{"formula": "Ca3Cu6As3Sb2P", "sg": "P31m", "xc": "vdW-DF3-opt1", "calculated bandgap energy [eV]": 0.00}
{"formula": "FeCoNi", "case": "thin film exposing the (001) face, about 11 Å thick (on the ordered crystal's own axes), with Al for the outermost Fe", "xc": "PBEsol", "calculated bandgap energy [eV]": 0.00}
{"formula": "Ag3PTe4(110)", "sg": "Pmn2_1", "case": "11.3 Å film", "xc": "GAM", "calculated bandgap energy [eV]": 0.84}
{"formula": "MoIr4Cu3Al4(100)", "sg": "C2", "case": "12.2 Å film", "xc": "HSE06", "calculated bandgap energy [eV]": 0.00}
{"formula": "Zr2Ni7", "sg": "C2/m", "xc": "HSE06", "calculated bandgap energy [eV]": 0.00}
{"formula": "Sr7Ca3", "sg": "P-1", "xc": "v2-sregTM", "calculated bandgap energy [eV]": 0.00}
{"formula": "SrMg4Ga2", "sg": "Cmmm", "case": "(100) surface, 6.8 Å film", "xc": "HISS", "calculated bandgap energy [eV]": 0.00}
{"formula": "Cd3ZnS3Te(010)", "sg": "Cm", "case": "8.3 Å film", "xc": "HISS", "calculated bandgap energy [eV]": 3.07}
{"formula": "RhCu5(100)", "sg": "Cmmm", "case": "3.7 Å film", "xc": "PBEsol", "calculated bandgap energy [eV]": 0.00}
{"formula": "CaAl2Se4", "sg": "I422", "case": "(100) surface, 14.9 Å film", "xc": "GW (G0W0 from r²SCAN)", "calculated bandgap energy [eV]": 4.60}
{"formula": "niobium disulfide (NbS2)", "sg": "P-6m2", "case": "isolated sheet, 4 layers", "xc": "HSEsol", "calculated bandgap energy [eV]": 0.00, "expt.": "bulk NbS2 (P63/mmc): band gap 0 eV (a metal, no gap)"}
{"formula": "Pd6SnTe2", "sg": "P-62m", "xc": "r²SCAN", "calculated bandgap energy [eV]": 0.00}
{"formula": "zinc metatitanate (ZnTiO3)", "sg": "Cmc2_1", "xc": "mTASK", "calculated bandgap energy [eV]": 3.40, "expt.": "ZnTiO3 (R-3): band gap 3.1 eV"}
{"formula": "BiIn3S6(010)", "sg": "P2_1/m", "case": "5.8 Å film", "xc": "HSE06", "calculated bandgap energy [eV]": 1.49}
{"formula": "V3W2Al(101)", "sg": "P4/mmm", "case": "11.7 Å film", "xc": "HSE06", "calculated bandgap energy [eV]": 0.00}
{"formula": "MoCoGe4(010)", "sg": "Pmc2_1", "case": "16.1 Å film", "xc": "r²SCAN", "calculated bandgap energy [eV]": 0.00}